Calculated properties

DFT-r2SCAN predicts that tetragonal Ba3PtO4 (I4/mmm) has a volume of 18.2 Å³/atom. DFT-HSE06 gives Ca4ZnO5 (C2/m) a volume of 12.9 Å³/atom. DFT-r2SCAN predicts that orthorhombic TmMnGe (Pnma) has a volume of 19.1 Å³/atom. Experiment gives TmMnGe (Pnma) a volume of 18.95 Å³/atom (diffraction). DFT-r2SCAN predicts that hexagonal BaAg3Cd2 (P6/mmm) has a volume of 24.2 Å³/atom. DFT-r2SCAN predicts that UGeTe4 (Cmc21) has a volume of 34.0 Å³/atom. r2SCANh predicts that ErGaO3 (P63cm) has a volume of 11.9 Å³/atom. vdW-DF-cx predicts that hexagonal Hf3Se2 (P63/mmc) has a volume of 19.8 Å³/atom. DFT-r2SCAN predicts that tetragonal Zr2Co2In (P4/mbm) has a volume of 17.4 Å³/atom. DFT-r2SCAN gives hexagonal scandium monotelluride (P63/mmc) a volume of 25.4 Å³/atom. As measured, ScTe (P63/mmc) has a volume of 24.71 Å³/atom (293 K, diffraction). DFT-PBEsol gives tetragonal MoNi8 (I4/mmm) a volume of 10.8 Å³/atom. DFT-r2SCAN predicts that orthorhombic Li2Ba3Pb5 (Immm) has a volume of 34.3 Å³/atom. r2SCAN+U predicts that tetragonal Mg30MnNbO32 (P4/mmm) has a volume of 9.5 Å³/atom. r2SCAN+rVV10 predicts that orthorhombic Rb5TbO4 (Pmmn) has a volume of 24.7 Å³/atom. DFT-HSE06 predicts that rhombohedral In6TeO12 (R-3) has a volume of 12.3 Å³/atom. DFT-r2SCAN gives orthorhombic Sc2Ni2Cd3 (Cmmm) a volume of 18.3 Å³/atom. vdW-DF-cx gives orthorhombic dicalcium silicide a volume of 26.6 Å³/atom. DFT-r2SCAN predicts that Ti2ZnN MAX phase has a volume of 13.0 Å³/atom. r2SCAN+rVV10 gives rock-salt tin(II) sulfide (Fm-3m) a volume of 24.1 Å³/atom. Experimentally, it has a volume of 24.39 Å³/atom (diffraction). DFT-r2SCAN predicts that Li2ZnSiTe4 (I-42m) has a volume of 28.9 Å³/atom. r2SCANh gives brunogeierite (iron orthogermanate) a volume of 10.5 Å³/atom. Measurements on it find a volume of 10.63 Å³/atom (diffraction). r2SCAN+rVV10 predicts that triclinic K2SnSe3 (P-1) has a volume of 32.5 Å³/atom. DFT-r2SCAN predicts that CrB-type strontium monogermanide (Cmcm) has a volume of 28.8 Å³/atom. In experiments on it, the volume is 28.46 Å³/atom (diffraction). DFT-r2SCAN gives type-I clathrate K4Si23 a volume of 20.2 Å³/atom. Experiment gives it a volume of 20.24 Å³/atom (diffraction). HSEsol gives zinc-blende ZnPo a volume of 30.9 Å³/atom. Measurements on it find a volume of 31.39 Å³/atom (diffraction).